DFT results

In experiments on P (Cmce), the highest zone-centre phonon is 467 cm⁻¹ (orthorhombic A17 black phosphorus, Raman). At the HSE06+D3(BJ) level, black P (space group Cmce, no. 64) (remark: without LO-TO splitting) shows a highest optical phonon frequency at Γ of 494 cm^-1.
According to DFT-PBEsol, FeCo2Sb (space group I4/mmm, no. 139) (under biaxial strain of -1.5% in the (001) plane, other dimensions fixed) (remark: without LO-TO splitting) has a highest optical phonon frequency at Γ of 259 cm^-1.
According to MACE-MPA-0 (machine-learned potential), CoNiAl2 (space group Cm) (remark: without LO-TO splitting) has a highest optical phonon frequency at Γ of 348 cm^-1.
At the DFT-PBEsol level, CsRbCdCa2O4 (space group Cm) (remark: without LO-TO splitting) shows a highest optical phonon frequency at Γ of 429 cm^-1.
According to MACE-MPA-0 (machine-learned potential), TiNb2Au9 (space group P-3m1, no. 164) (remark: without LO-TO splitting) has a highest optical phonon frequency at Γ of 139 cm^-1.
At the DFT-r2SCAN level, Ba2MnTeO6 (space group Fm-3m, no. 225) (+0.75% isotropic strain within the (001) plane) (remark: not the ground state; without LO-TO splitting) shows a highest optical phonon frequency at Γ of 654 cm^-1.
According to DFT-HSE06, Zr2InN (space group P63/mmc) (+0.75% biaxial strain in the (0001) plane) (remark: without LO-TO splitting) has a highest optical phonon frequency at Γ of 519 cm^-1.
According to DFT-PBEsol, TiVP (space group Pmmn) (remark: without LO-TO splitting) has a highest optical phonon frequency at Γ of 412 cm^-1.
At the DFT-PBEsol level, Zn4SSe2Te (space group I-42m, no. 121) (remark: without LO-TO splitting) shows a highest optical phonon frequency at Γ of 296 cm^-1.
At the DFT-r2SCAN level, ordered Cd0.25Hg0.75S (space group I-42m, no. 121) (remark: without LO-TO splitting) shows a highest optical phonon frequency at Γ of 278 cm^-1.
In the lab, unstrained SnO2 (rutile, P42/mnm) shows a highest zone-centre phonon of 782 cm⁻¹ (single crystal, B2g). At the DFT (LDA) level, rutile SnO2 (space group P4_2/mnm, no. 136) (-3.6% isotropic strain within the (100) plane) (remark: without LO-TO splitting) shows a highest optical phonon frequency at Γ of 773 cm^-1.
According to SevenNet-l3i5 (machine-learned potential), Ni8Sn (space group I4/mmm, no. 139) (remark: without LO-TO splitting) has a highest optical phonon frequency at Γ of 254 cm^-1.